DFT-PBEsol gives Nb3Mo3CuAl (space group R3) a volume of 16 Å³/atom.
DFT-PBE predicts that In2NAs (space group R3m) has a density of states within about 0.2 eV of the Fermi level of 0.139 states/eV per atom.
SevenNet-0 (machine-learned potential) predicts that SrZrC4 (space group C2/m) has a shear modulus (Hill average) of 29.63 GPa, a Young's modulus (Hill average) of 80.79 GPa, a Poisson's ratio (Hill average) of 0.363, a longitudinal speed of sound in a polycrystal of 5.598 km/s, a transverse speed of sound in a polycrystal of 2.595 km/s and an elastic Debye temperature of 358.7 K.
DFT-PBE gives Ge3SiO8 (space group P2) (+4.5% uniaxial strain along [100]) a longest distance from Si to its first shell of neighbours of 1.874 Å and a mean transverse strain of -1.043 %.
WC predicts that α-Sr3P2O8 (+2% uniaxial strain along [11-20]) has a hole mass (harmonic mean over directions) of 1.883 m_e, an energy relative to the unstrained cell of 2.022 meV/atom and a uniaxial stress, positive in tension of 2.542 GPa.
PET-OMAD-S (machine-learned potential) predicts that B3AlP2Sb2 (space group Amm2) (+5.4% shear strain between [100] and [010]) has an energy relative to the unstrained cell of 6.130 meV/atom and a shear stress of 2.200 GPa.
HSE06+D3(BJ) predicts that ZnGeCS (space group Pmm2) has a calculated band gap of 1.1 eV.
MACE-MPA-0 (machine-learned potential) gives In2GaSb3 (space group P3m1) (+1% biaxial strain in the (0001) plane) a volume of 34 Å³/atom.
DFT-PBEsol gives Sr2ScTaO6 (space group P4/mmm) a density of 6.256 g/cm³, a mean distance to the nearest neighbour of 2.128 Å, a lattice constant a of 4.027 Å, a lattice constant c of 8.135 Å and a mean distance from the Sc site to its 6 nearest neighbours of 2.050 Å.
DFT (LDA) gives Ti3CN2 (space group P-3m1) (+1.5% biaxial strain in the (11-20) plane, other dimensions held) (remark: doubtful: the k-mesh, or the interpolation on it, may be too coarse) a density of states within about 0.2 eV of the Fermi level of 0.403 states/eV per atom.
DFT-r2SCAN gives Eu6CdIn (space group P-6m2) a magnetic moment of 5.7 μB/atom.
DFT-PBE predicts that SrTiO3 (strontium titanate) (space group Imma) has an electron effective mass of 0.61 m_e. As measured, SrTiO3 (Pm-3m) has an electron mass of 1.8 mₑ (roughly, a density-of-states mass, at light doping, below 9 K, from the electronic specific heat, on Nb-doped single crystals).
DFT-PBEsol gives Sc2MnO3S (space group P-6m2) a density of 3.524 g/cm³, a mean distance to the nearest neighbour of 2.092 Å, a lattice constant a of 3.344 Å and a mean distance from the Mn site to its 3 nearest neighbours of 1.931 Å.
DFT-r2SCAN gives a 2D sheet of CrAsS4 (+1.5% biaxial strain in its plane) (remark: not the ground state) an electron affinity of 5.6 eV.
GFN1-xTB (tight binding) predicts that W3MoS8 (space group P-6m2) (-2.25% biaxial strain in the (0001) plane) has a calculated band gap of 1.2 eV. As measured, Mo0.25W0.75S2 (alloy, P63/mmc) has an optical gap of 1.9 eV (1 layer, reflectance contrast at room temperature).
DFT-r2SCAN gives Ga3NPAs (space group P3m1) a density of states within about 0.2 eV of the Fermi level of 0.064 states/eV per atom.